Task: estimate the r2SCAN+U fit to orders, Monte Carlo result for Ba3Co3O8 in P-3m1 (transition: Curie).
Answer: T_C from J_ij fitted to energies of spin configurations 278 K

Task: estimate the r2SCAN+rVV10 result for Sn2OI2 in Ibam.
Answer: magnetic moment 0.0 μB per atom

Task: estimate the r2SCAN0 result for Cs3LaCl6 in Fm-3m.
Answer: calculated smallest direct band-gap energy E_g,dir 7.10 eV, density ρ 2.85 g/cc and signed distance to the hull of all other phases (positive above) 86 meV atom⁻¹

Q: What does r2SCAN meta-GGA give for cadmium diarsenide (CdAs2) in Pna21?
A: The electronic contribution to the dielectric constant from r2SCAN is 10.51.
When CdAs2 (I4122) is measured, the electronic permittivity is 10 (high-frequency reflectivity).

Task: estimate the DFT (PBE) result for γ′-Co3Ta.
Answer: cell volume per atom 12 Å³/atom
As measured, it has a volume of 12.36 Å³/atom (diffraction).

Q: What does r2SCAN+rVV10 give for CoAgP2Se6 in C2/c?
A: The formation energy per atom is -0.2 eV/atom.

Task: estimate the HSEsol result for CsInSnCl6 in P212121.
Answer: cell volume per atom 30 Å³/atom

Q: What does r2SCAN meta-GGA give for caesium tin iodide (CsSnI3) in Pnma?
A: The density ρ is 4.44 g/cc, the signed distance to the hull of all other phases (positive above) is 6 meV atom⁻¹ and the atomization energy per atom is 2.61 eV/atom.

Task: estimate the r2SCAN meta-GGA result for Ba(OH)2·3H2O in Pm.
Answer: magnetic moment 0.0 μB per atom

Task: estimate the r2SCAN meta-GGA result for InKRb2F6 in Cc.
Answer: magnetic moment 0.0 μB per atom

Q: What does an independent-particle absorption spectrum (PBE, shifted to HSE06's gap) give for Dy4Ra3O9 in R32 (gap: HSE06, wavelength: 589, thickness: 500)?
A: The reciprocal dispersive power is 34.9.

Q: What does r2SCAN+U give for MnZrNb2O8 in P2?
A: The magnetic moment is 0.0 μB per atom.

Task: estimate the r2SCAN meta-GGA result for Sn4Cs2Se9 in C2.
Answer: cell volume per atom 35 Å³/atom

Task: estimate the r2SCAN+rVV10 result for Bi2OCl2F2(20-1) surface in P-1.
Answer: γ_surf 0.3 J m-2

Task: estimate the r2SCAN+rVV10 result for Rb2VRh3As4 in P42/mcm.
Answer: cell volume per atom 23 Å³/atom

Task: estimate the r2SCAN+rVV10 result for CuC6N2H8Cl in C2/c.
Answer: magnetic moment 0.0 μB per atom